DFT results

| compound | symmetry | case | theory | remark | result | experiment |
|---|---|---|---|---|---|---|
| Ag2TeI6 | P-31m | - | r2SCAN+D3(BJ) | - | softest optical mode frequency at q = 0 (negative if unstable) 18.02 cm⁻¹ | - |
| half-Heusler ScRhTe | - | biaxial ε∥ = +1.5%, (001) plane | rev-vdW-DF2 | - | strain energy per atom 4.883 meV per atom; average in-plane stress (σxx + σyy)/2 (tensile > 0) 2.448 GPa | - |
| magnesium cadmium telluride (MgCd2Te3) | Cc | - | GGA-PBEsol | - | softest optical mode frequency at q = 0 (negative if unstable) 29.13 cm⁻¹ | - |
| ordered Mg0.25Cd0.5Hg0.25Se | I-42m | biaxial ε∥ = +2.4%, (001) plane | OFR2 | - | theoretical direct band gap 0.731 eV | - |
| scheelite-type CaMoO4 | I41/a | biaxial ε∥ = -1%, (001) plane | HSE | - | theoretical direct band gap 4.887 eV | unstrained CaMoO4 (I41/a): band gap = 3.87 eV (powder, optical band gap) |
| Sr2Ag2PAs | P-6m2 | at 4 GPa | PET-MAD-S 1.6+D3(BJ) (machine-learned potential) | - | volume per atom 22 Å3/atom | - |
| BeHgZn2Te4 | I-4 | - | GGA-PBEsol | - | volume per atom 28 Å3/atom | - |
| Nb-Mn-Cd compound NbMn4Cd | F-43m | at the lattice parameters of NbMn4In | WC | - | theoretical band-gap energy 0.0 eV | - |
| La-Y-Cu compound LaYCu2 | P4/mmm | - | GGA-PBEsol | - | C33 101.2 GPa; C44 25.73 GPa; orientationally averaged unscreened plasma frequency 5.043 eV; intraband plasma energy for polarisation parallel to the basal plane 5.362 eV; c-axis Drude plasma frequency 4.335 eV; direction-averaged ρλ 10.77 10⁻¹⁶ Ω m² | - |
| sodium manganese antimonide (NaMnSb) | P4/nmm | under uniaxial strain of -1.5% in the [100] direction, other dimensions fixed | HSE | - | max. Γ phonon freq. (computed cell) 207.6 cm⁻¹; maximum spin magnetic moment on a single atom 4.582 Bohr magnetons; strain energy per atom 1.132 meV per atom; applied uniaxial stress (σ > 0 for tension) -0.942 GPa | unstrained NaMnSb (P4/nmm): ordered moment = 4.08 μB (for Mn, at 24 K, by neutron diffraction) |
| m-HfO2 | - | at 6 GPa | HSE | - | volume per atom 11 Å3/atom | HfO2 (P21/c) at ambient pressure: volume = 11.53 Å³/atom (diffraction) |
| Mn-Ga compound MnGa | Cmcm | - | r²SCAN | without LO-TO splitting | highest Γ-point phonon frequency 258 cm⁻¹ | - |
| Zr2Ni2Sn | Cmmm | - | r2SCAN+SOC | - | density of electronic states g(E) within roughly 0.2 eV on either side of the Fermi level 0.577 states/eV per atom | - |
| magnesium hafnium fluoride (MgHfF6) | Fm-3m | - | SCAN | - | volume per atom 15 Å3/atom | - |
| Sb2S2Te | R3m | - | rVV10 | - | E_form -0.3 eV atom⁻¹ | - |
| Ga3AlPAs3 | R3m | on the lattice of In3AlPAs3 | GGA-PBEsol | - | avg. NN distance rNN 2.547 angstrom; mean Ga-site bond distance (CN = 4) 2.565 angstrom | - |